First-principles data

Within PBEsol, B4 MgO (remark: without LO-TO splitting) is found to have a highest zone-center phonon frequency of 519 cm-1. As measured, MgO (rocksalt, Fm-3m) has a highest zone-centre phonon of 396.5 cm⁻¹ (single crystal, 295 K, infrared reflectance).
Within PBEsol0, K$_2$TaNbO$_6$ (space group P4/mmm) (+3.6% [001]/[100] shear strain) is found to have a calculated smallest direct gap of 3.981 eV.
AlB2-type WB2 (space group P6/mmm) was studied in r2SCAN, where its density of states within about 0.2 eV of the Fermi level equals 0.435 states/eV per atom and its mean Fermi velocity equals 7.895 10⁵ m/s.
Within SevenNet-l3i5 (machine-learned potential), V$_3$Mn$_3$Sn$_2$ (space group Amm2) (-0.8% (001) biaxial strain) is found to have an energy relative to the unstrained cell of 1.207 meV/atom and a mean in-plane stress, positive in tension of -1.638 GPa.